DFT results

Task: estimate the revPBE result for InGaAs2 (Aem2) (-1% uniaxial strain along [001]).
Answer: energy relative to the unstrained structure 0.410 meV per atom and applied uniaxial stress (σ > 0 for tension) -0.466 GPa

Task: estimate the PBE result for LaYO₃ (P3m1) (under biaxial strain of +0.75% in the (10-10) plane).
Answer: energy relative to the unstrained structure 0.301 meV per atom and average in-plane stress (tensile positive) 0.520 GPa

Q: What does optB88-vdW give for ScAlNb₂O₈ (C222) (under biaxial strain of +3.6% in the (010) plane) (remark: doubtful)?
A: The average electron effective mass is 0.48 m0.

Task: estimate the r2SCAN result for Cd₃F₂Br₂Cl₂ (Fmmm) (under uniaxial strain of +2% in the [010] direction).
Answer: energy relative to the unstrained structure 1.374 meV per atom and applied uniaxial stress (σ > 0 for tension) 0.749 GPa

Q: What does HSE06@PBE give for NaLiAsPN₄ (I-4) (under uniaxial strain of +0.75% in the [001] direction)?
A: The calculated lowest direct band-gap energy E_dir is 5.938 eV.

Task: estimate the r2SCAN+rVV10 result for ZrTaTe₄ (P-3m1) (under uniaxial strain of -0.75% in the [11-20] direction).
Answer: near-Fermi-level density of states (DOS, window half-width ≈ 0.2 eV) 0.512 states/eV per atom

Task: estimate the PET-MAD-S 1.6 (machine-learned potential) result for GaAlNSb (R3m) (remark: doubtful: it includes the strain energy of another functional's geometry).
Answer: E_form -0.1 eV/atom

Q: What does MACE-MPA-0+D3(BJ) (machine-learned potential) give for tetragonal CsAuI₃ (I4/mmm)?
A: The atomic volume is 41 A^3/atom.
When it is measured, the volume is 41.49 Å³/atom (297 K, diffraction).